{"compound": "triclinic SnAu2F8", "space_group": "P-1", "method": "r2SCAN+rVV10", "net magnetization [μB per atom]": 0.0}
{"compound": "fluorite-type SrCl2", "space_group": "Fm-3m", "method": "r2SCAN0", "average volume per atom [A^3/atom]": 28, "experimental value": "volume 28.23 Å³/atom (diffraction)"}
{"compound": "orthorhombic CeSrO3", "method": "DFT (PBE)", "average volume per atom [A^3/atom]": 16}
{"compound": "monoclinic BeB2O4", "space_group": "Cc", "method": "HSE06 hybrid DFT", "E_form [eV/atom]": -2.6}
{"compound": "monoclinic La2BrCl2", "space_group": "C2/m", "method": "DD-r2SCANH with spin-orbit coupling", "E_g^dir − E_g (DD-r2SCANH) [eV]": 0.09}
{"compound": "tetragonal Th2OCl", "space_group": "P4/nmm", "method": "r2SCAN+rVV10", "theoretical E_gap [eV]": 0.0}
{"compound": "monoclinic ZnSr2TeO6", "space_group": "P2_1/c", "method": "HSE06 hybrid DFT", "theoretical E_gap [eV]": 3.5, "experimental value": "ZnSr2TeO6 (C2/m): band gap 4.14 eV (powder, 298 K, diffuse reflectance)"}
{"compound": "monoclinic In2Po2Se", "space_group": "Cc", "method": "r2SCAN+rVV10", "theoretical min. direct gap [eV]": 0.70}
{"compound": "tetragonal In2Pt3PdDy2", "space_group": "P-4m2", "method": "DFT (PBE)", "shear modulus [GPa]": 25, "E [GPa]": 69}
{"compound": "tetragonal TcTiSi", "space_group": "P4/nmm", "method": "r2SCAN meta-GGA", "E_form [eV/atom]": -0.5}
{"compound": "monoclinic CuLuTe2", "space_group": "P2/m", "method": "r2SCAN meta-GGA", "net magnetization [μB per atom]": 0.0}
{"compound": "D019 Mg3Y", "method": "DFT (PBE)", "average volume per atom [A^3/atom]": 25}
{"compound": "Te3O8", "space_group": "C2", "method": "HSE06 hybrid DFT", "theoretical E_gap [eV]": 2.9}
{"compound": "orthorhombic TaHfAs", "space_group": "Pnma", "method": "r2SCAN meta-GGA", "E_form [eV/atom]": -0.8}
{"compound": "tetragonal Ga2CoMn", "space_group": "P4_2/mnm", "method": "r2SCAN meta-GGA", "net magnetization [μB per atom]": 1.2, "experimental value": "Ga2CoMn (Fm-3m): saturation moment per atom 0.335 μB (5 K, magnetometry)"}
{"compound": "tetragonal CdAsP", "space_group": "P4_122", "method": "r2SCAN+rVV10", "E_form [eV/atom]": -0.1}